Computed values

Crystal & Space group & Case & Functional & Remark & Energy of formation [eV/atom] & expt. \\
\hline
CaCu2O3 (calcium copper oxide) & #59 & - & HSE06 & doubtful: it includes the strain energy of another functional's geometry & -1.30 & - \\
In2Ga2BAs5 & #160 & - & r2SCAN+D3(BJ) & doubtful: it includes the strain energy of another functional's geometry & -0.14 & - \\
Ag2AlBO4 & #82 & - & LDA & doubtful: it includes the strain energy of another functional's geometry & -1.91 & - \\
ordered PbS0.25Te0.75 & #12 & - & PET-OMat-S (machine-learned potential) & - & -0.43 & - \\
Sc4TiAs5 (scandium titanium arsenide) & #87 & - & SCAN+rVV10 & doubtful: it includes the strain energy of another functional's geometry & -1.41 & - \\
Fe13Ge3 & Pm-3m & - & PET-OMat-S (machine-learned potential) & - & -0.07 & - \\
Nb-Co-Ir-Pb compound Nb4Co3IrPb4 & #215 & - & MS2 & - & -0.03 & - \\
LaNiSi2 & R-3m & - & PBEsol & - & -0.83 & - \\
VSnS4 (vanadium tin sulfide) & #12 & - & rVV10 & - & -0.66 & - \\
Ca2SnSe4 (calcium tin selenide) & #55 & - & PBEsol & - & -1.28 & - \\
Zr6SiSb2 & #189 & - & optPBE-vdW & doubtful: it includes the strain energy of another functional's geometry & -0.69 & - \\
Ti-Pd compound TiPd4 & #87 & - & r2SCAN & - & -0.49 & - \\
Co-Cu-In compound CoCuIn3 & #156 & - & HSE06 & doubtful: it includes the strain energy of another functional's geometry & 0.08 & - \\
Cs-Rb-Au-Bi compound Cs3Rb2AuBi2 & #166 & - & LDA & - & -0.53 & - \\
Zr-Ni compound Zr2Ni7 & #12 & - & PET-OMat-S (machine-learned potential) & - & -0.45 & formation enthalpy -413.4 kJ/mol (powder, calorimetry) \\
Sc-Ni-In-Sn compound Sc2NiIn2Sn4 & #65 & - & LDA & doubtful: it includes the strain energy of another functional's geometry & -0.38 & - \\
RuSbP & #31 & - & HSE06 & doubtful: it includes the strain energy of another functional's geometry & -0.57 & - \\
Ga4Al2PBi4Sb & P1 & - & PBEsol & - & 0.01 & - \\
Mn-Zn-Ga compound Mn2ZnGa & #225 & - & HSE06 & doubtful: it includes the strain energy of another functional's geometry & -0.07 & - \\
ZnAl2Se2S2 & #111 & - & MS1 & - & -0.98 & - \\
Ag3Cu2 & P4/mmm & - & HSE06 & doubtful: it includes the strain energy of another functional's geometry & 0.05 & - \\
ordered Cd0.5Zn0.5Se0.75Te0.25 & #6 & - & vdW-DF2 & doubtful: it includes the strain energy of another functional's geometry & -0.56 & - \\
Ni-Zn-Al compound Ni4ZnAl3 & #123 & - & AM05 & doubtful: it includes the strain energy of another functional's geometry & -0.60 & - \\
Sr-Mg-Ag compound SrMgAg5 & #119 & - & HSE06 & doubtful: it includes the strain energy of another functional's geometry & -0.20 & - \\
NbNiSi (niobium nickel silicide) & #62 & - & SevenNet-0 (machine-learned potential) & - & -0.74 & - \\
Sc2CrF8 & C2/m & - & r2SCAN+rVV10 & - & -3.84 & - \\
Ru-Ni-Cu compound Ru3Ni2Cu & #5 & - & PBEsol & - & 0.17 & - \\
CsRbAs3 (cesium rubidium arsenide) & #69 & - & r2SCAN+D4 & - & -0.54 & - \\
Ti-W-Mn compound Ti2WMn3 & #123 & - & optB86b-vdW & doubtful: it includes the strain energy of another functional's geometry & -0.28 & - \\
In5GaTeSe5 & Cm & sheet, 1 layer & PBEsol+D3(BJ) & doubtful: it includes the strain energy of another functional's geometry & -0.29 & - \\
In5NAs3Sb & #160 & - & r2SCAN & - & -0.12 & - \\
Cr2Nb2C3Si & #156 & - & mBEEF & doubtful: it includes the strain energy of another functional's geometry & -0.18 & - \\